DFT results

| crystal | symmetry | system | functional | theoretical electronic band gap [eV] | measured |
|---|---|---|---|---|---|
| ordered In0.75Ga0.25Sb | R-3m | - | HSE | 0.00 | - |
| CaMg3 | P63/mmc | - | revTPSS | 0.00 | - |
| CaZrP2O8 | C2/m | - | GGA-PBEsol | 3.75 | - |
| tetragonal SrRuO3 | I4/mcm | - | HSE | 0.00 | SrRuO3 (phase not stated): band gap = 0 eV (metallic, no gap) |
| YGeTe | P4/nmm | - | HSE | 0.00 | - |
| Sc3LuO6 | P3m1 | - | vdW-DF2 | 3.43 | - |
| zircon-type LuVO4 | I41/amd | - | HSE | 4.48 | optical gap = 3.76 eV (at an unstated temperature, by optical absorption, on a single crystal) |
| CO2 | C2 | -3% (001) biaxial strain, out-of-plane dimension fixed | HSE | 10.23 | - |
| Zr2WSi2 | P4/mbm | - | HSE12 | 0.00 | - |
| H4SnNI3 | R3 | - | HSE | 2.43 | - |
| Ga2Al2TeSe5 | P1 | - | HSE | 2.48 | - |
| K2NaLiTe2 | P-4m2 | - | r²SCAN | 2.84 | - |
| beta-BaHfP2O8 | - | - | LDA+U | 4.35 | - |
| LuInSe2 | Cm | - | r²SCAN | 0.76 | - |
| LaIr2B2C | I4/mmm | - | r²SCAN | 0.00 | - |
| MgTl2SiTe4 | I-42m | -3% [100] uniaxial strain | DD-r²SCANH | 1.45 | - |